DFT results

rubidium potassium manganese fluoride (RbK2Mn2F7) (I4/mmm, No. 139) / r2SCAN / maximum atom-resolved spin moment 4.590 μ_B
rock salt ScN (Fm-3m, No. 225), with the lattice vectors of HfN / PBEsol (remark: without LO-TO splitting) / highest phonon wavenumber at q = 0 (without LO–TO splitting) 293 cm^-1; vs experiment: ScN (Fm-3m): highest zone-centre phonon = 340.7 cm⁻¹ (film, spectroscopic ellipsometry)